Computed values

Sc2Se3 (scandium sesquiselenide) (space group Fddd, no. 70), (010) surface, 8.0 Å slab / HSE06 / calculated direct band gap: 1.783 eV [measured: bulk Sc2Se3 (Fddd): band gap = 2.13 eV]
LaAuO(11-20) (space group R-3m, no. 166), 6.1 Å slab / HSE06 / calculated direct band gap: 1.521 eV
Cd5S4Se(11-20) (space group R-3m, no. 166), 7.7 Å slab / HSE06 / calculated direct band gap: 1.089 eV
Sr3P2 (tristrontium diphosphide) (space group P-3m1, no. 164), (10-10) surface, 13.2 Å slab / HISS+SOC / calculated direct band gap: 0.544 eV
WSSe (space group Pnma, no. 62), two-dimensional (2D) nanosheet, 3 monolayers / HSE06+D3(BJ) / calculated direct band gap: 2.060 eV / hole effective mass mh* harmonically averaged over directions: 0.784 m_e [measured: WSSe (alloy, P63/mmc): optical gap = 1.77 eV (1 layer, micro-photoluminescence peak)]
ZrSnO4(100) (space group I-4m2, no. 119), 7.9 Å slab / PBEsol / calculated direct band gap: 2.987 eV
TiMo2S5Se (space group Cm), sheet, 1 layer / HISS / calculated direct band gap: 0.766 eV
YAgAl4Ge2(11-20) (space group R-3m, no. 166), 6.3 Å slab / HISS (remark: doubtful) / calculated direct band gap: 0.284 eV
Cs2AgVS4(010) (space group Fddd, no. 70), 7.0 Å slab / HISS / calculated direct band gap: 2.923 eV
Mg2CdZn2Se5 (space group Imm2, no. 44) / HISS / calculated direct band gap: 2.813 eV / hole effective mass mh* harmonically averaged over directions: 0.552 m_e
InGa5TeSe5 (space group Cm, no. 8), two-dimensional (2D) nanosheet, 2 monolayers / r²SCAN+rVV10 / calculated direct band gap: 1.765 eV
La2GeI2 (space group R-3m, no. 166) / rev-vdW-DF2 / calculated direct band gap: 0.362 eV
K2Li2SnTe4, film, in (110) orientation,, ≈9-Å-thick layer with the outermost Te substituted by S, indices in the ordered crystal's lattice basis / N12-SX / calculated direct band gap: 2.371 eV
RbLi2BiCl6 (space group R-3, no. 148) / BLYP+D3(BJ) / calculated direct band gap: 3.891 eV
FrYO2(11-20) (space group P63/mmc, no. 194), 3.5 Å slab / HISS / calculated direct band gap: 4.231 eV
CaCu2GeS4(100) (space group I-42m, no. 121), 5.8 Å slab / HSE06 / calculated direct band gap: 2.267 eV
Pt3Sn2SeS9 (space group Cm, no. 8), two-dimensional (2D) nanosheet, 1-layer / rev-vdW-DF2 / calculated direct band gap: 1.194 eV
Sr2MgSb2 (space group Cmc21, no. 36) / HISS / calculated direct band gap: 1.882 eV / hole effective mass mh* harmonically averaged over directions: 0.476 m_e
Ag2PdF4, film, in (010) orientation,, ca. 9 Å thick, in the ordered crystal's own setting / r²SCAN-L / calculated direct band gap: 1.551 eV
AgCuIn2Se4 (space group I-42m, no. 121) / HSE06 / calculated direct band gap: 0.608 eV / hole effective mass mh* harmonically averaged over directions: 0.200 m_e [measured: AgCuIn2Se4 (alloy, I-42d): band gap = 1.14 eV (film, optical absorption)]
Al2WO6(11-20) (space group P-31m, no. 162), 9.5 Å slab / PBEsol / calculated direct band gap: 2.439 eV
Tl3OAt(10-10) (space group P63/mmc, no. 194), 12.4 Å slab / HSE06 / calculated direct band gap: 2.235 eV
MgCN2 (magnesium carbodiimide) (space group Pnma, no. 62), (010) surface, 4.9 Å slab / HISS / calculated direct band gap: 4.860 eV
Sb6S2Te7(100) (space group C2/m, no. 12), 8.3 Å slab / HSE06 / calculated direct band gap: 1.269 eV